{"formula": "Li3AlTiO5", "sg": "Pna21, no. 33", "case": "start: r²SCAN", "xc": "G₀W₀@r2SCAN", "lowest direct r2SCAN+G0W0 bandgap [eV]": 7.96, "smallest vertical gap minus band gap by single-shot GW on r2SCAN orbitals [eV]": 0.04}
{"formula": "K3TiS4", "sg": "Pmm2, no. 25", "case": "start: r²SCAN", "xc": "G₀W₀@r2SCAN", "lowest direct r2SCAN+G0W0 bandgap [eV]": 2.27, "smallest vertical gap minus band gap by single-shot GW on r2SCAN orbitals [eV]": 0.00}
{"formula": "Hg4O2BrF", "sg": "Cc, no. 9", "case": "start: r²SCAN", "xc": "G₀W₀@r2SCAN", "lowest direct r2SCAN+G0W0 bandgap [eV]": 2.92, "smallest vertical gap minus band gap by single-shot GW on r2SCAN orbitals [eV]": 0.08}
{"formula": "half-Heusler HfIrSb", "case": "start: r²SCAN", "xc": "G₀W₀@r2SCAN", "lowest direct r2SCAN+G0W0 bandgap [eV]": 1.50, "smallest vertical gap minus band gap by single-shot GW on r2SCAN orbitals [eV]": 0.00}
{"formula": "KScGeS4", "sg": "P21", "xc": "G₀W₀@r2SCAN", "lowest direct r2SCAN+G0W0 bandgap [eV]": 3.85, "smallest vertical gap minus band gap by single-shot GW on r2SCAN orbitals [eV]": 0.10}
{"formula": "TlInS2", "sg": "I-4m2, no. 119", "case": "start: r²SCAN", "xc": "G₀W₀@r2SCAN", "lowest direct r2SCAN+G0W0 bandgap [eV]": 2.75, "smallest vertical gap minus band gap by single-shot GW on r2SCAN orbitals [eV]": 0.32, "measured": "TlInS2 (monoclinic layered, C2/c): smallest direct gap = 2.28 eV (300 K, optical measurements)"}
{"formula": "monoclinic InSe", "sg": "C2/m", "case": "start: r²SCAN", "xc": "G₀W₀@r2SCAN", "lowest direct r2SCAN+G0W0 bandgap [eV]": 1.77, "smallest vertical gap minus band gap by single-shot GW on r2SCAN orbitals [eV]": 0.42, "measured": "InSe (hexagonal layered): smallest direct gap = 1.4 eV"}
{"formula": "K3Ag2Te2Cl", "sg": "R-3m, no. 166", "case": "start: r²SCAN", "xc": "G₀W₀@r2SCAN", "lowest direct r2SCAN+G0W0 bandgap [eV]": 1.96, "smallest vertical gap minus band gap by single-shot GW on r2SCAN orbitals [eV]": 0.00}
{"formula": "Si3O6N", "sg": "Cmc21, no. 36", "case": "start: r²SCAN", "xc": "G₀W₀@r2SCAN", "lowest direct r2SCAN+G0W0 bandgap [eV]": 10.01, "smallest vertical gap minus band gap by single-shot GW on r2SCAN orbitals [eV]": 0.02}
{"formula": "zinc-blende AlP", "sg": "F-43m, no. 216", "case": "start: r²SCAN", "xc": "G₀W₀@r2SCAN", "lowest direct r2SCAN+G0W0 bandgap [eV]": 4.54, "smallest vertical gap minus band gap by single-shot GW on r2SCAN orbitals [eV]": 1.82, "measured": "smallest direct gap = 3.6 eV (298 K)"}
{"formula": "HgIn2Se4", "sg": "I-4", "xc": "G₀W₀@r2SCAN", "lowest direct r2SCAN+G0W0 bandgap [eV]": 1.64, "smallest vertical gap minus band gap by single-shot GW on r2SCAN orbitals [eV]": 0.00, "measured": "band gap = 1.58 eV (experimental column of Table 2)"}
{"formula": "chalcopyrite BeSiN2", "case": "start: r²SCAN", "xc": "G₀W₀@r2SCAN", "lowest direct r2SCAN+G0W0 bandgap [eV]": 5.72, "smallest vertical gap minus band gap by single-shot GW on r2SCAN orbitals [eV]": 0.00}